With MEAM (force field), we obtain for L10 CoNi [P4/mmm] a volume per atom of 11.0 Å³ per atom.

Calculations on K3Ag [Pm-3m] with RPBE yield a volume per atom of 53.4 Å³ per atom.

Calculations on MgCr2Se4 [Fd-3m] with DFT-PBEsol yield a volume per atom of 21.3 Å³ per atom.

With MACE-MPA-0+D3(BJ) (machine-learned potential), we obtain for Hf4Sn2SiGeO16 [P-4m2] a volume per atom of 12.3 Å³ per atom.

Calculations on GeHf2SnSi2N8 [Pm] with PET-OMat-S (machine-learned potential) yield a volume per atom of 14.0 Å³ per atom.

With DFT-PBE, we obtain for MgHgZnS3 [P3m1] a volume per atom of 23.7 Å³ per atom.

With DFT-PBEsol, we obtain for niningerite (magnesium sulphide) a volume per atom of 17.4 Å³ per atom. In the lab, it shows a volume of 17.61 Å³/atom (diffraction).

With DFT (LDA), we obtain for half-Heusler MnPtSb a volume per atom of 19.0 Å³ per atom. Experiment gives it a volume of 19.81 Å³/atom (diffraction).

Calculations on orthorhombic tridymite (silicon dioxide) [C2221] with DFT-PBEsol yield a volume per atom of 15.3 Å³ per atom. As measured, it has a volume of 15.08 Å³/atom (diffraction).

Calculations on Ga2NP [P3m1] with r2SCAN+D4 yield a volume per atom of 15.4 Å³ per atom.

With DFT (r2SCAN), we obtain for MgAl3 [P63/mmc] a volume per atom of 17.2 Å³ per atom.

With MACE-MPA-0 (machine-learned potential), we obtain for Cd2MnS3 [Imm2] a volume per atom of 24.8 Å³ per atom.

With DFT (LDA), we obtain for Pt2NiCd [C2/m] a volume per atom of 14.5 Å³ per atom.

Calculations on cubic aluminum nitride [F-43m] with SevenNet-l3i5 (machine-learned potential) yield a volume per atom of 10.7 Å³ per atom. Experimentally, AlN (P63mc) has a volume of 10.43 Å³/atom (diffraction).

Calculations on MgBeO2 [Cm] with MACE-MPA-0 (machine-learned potential) yield a volume per atom of 9.5 Å³ per atom.

Calculations on Ni2PSbS2 [P21] with DFT-PBE yield a volume per atom of 16.1 Å³ per atom.

Calculations on WMo2 [Fmmm] with PET-MAD-S 1.6 (machine-learned potential) yield a volume per atom of 15.9 Å³ per atom.

With DFT-PBEsol, we obtain for BiTaO4 (bismuth tantalate) [Pmn21] a volume per atom of 14.0 Å³ per atom. Measurements on BiTaO4 (Pnna) find a volume of 13.72 Å³/atom (diffraction).

Calculations on Y2TaNbO8 [P2] with DFT (r2SCAN) yield a volume per atom of 12.3 Å³ per atom.

With GFN1-xTB (tight binding), we obtain for In3P2As [Cm] a volume per atom of 27.0 Å³ per atom.

Calculations on BaAl2Te4 [I422] with PET-MAD-S 1.6+D3(BJ) (machine-learned potential) yield a volume per atom of 34.8 Å³ per atom. In experiments on BaAl2Te4 (P4/nbm), the volume is 34.77 Å³/atom (diffraction).

Calculations on ZrSn3S8 [P2/m] with PBE+D3(BJ) yield a volume per atom of 22.4 Å³ per atom.

Calculations on Sb3AsTa4O16 [P2] with DFT-PBE yield a volume per atom of 14.0 Å³ per atom.

Calculations on costibite cobalt antimony sulfide [Pmn21] with DFT-PBEsol yield a volume per atom of 16.4 Å³ per atom. When CoSbS (Pmn21) is measured, the volume is 17.15 Å³/atom (diffraction).

With PET-OMat-S+D3(BJ) (machine-learned potential), we obtain for GdLaO3 [P3m1] a volume per atom of 15.2 Å³ per atom.

Calculations on CSi3 [P3m1] with Tersoff (force field) yield a volume per atom of 14.5 Å³ per atom.

Calculations on Hf2SiGeO8 [Cmmm] with DFT-PBEsol yield a volume per atom of 10.5 Å³ per atom.

With DFT-PBE, we obtain for Sc3TaO7 [C2221] a volume per atom of 12.0 Å³ per atom.

Calculations on alpha-HGaO2 with MACE-MPA-0 (machine-learned potential) yield a volume per atom of 8.5 Å³ per atom. Measurements on it find a volume of 8.21 Å³/atom (303 K, diffraction).

With DFT (LDA), we obtain for CoNiSi2 [Pmn21] a volume per atom of 11.4 Å³ per atom.

Calculations on HfNbMo2Co4Si4 [Pm] with DFT-PBE yield a volume per atom of 13.2 Å³ per atom.

Calculations on Zr3TiLi4 [I4mm] with PW91 yield a volume per atom of 20.8 Å³ per atom.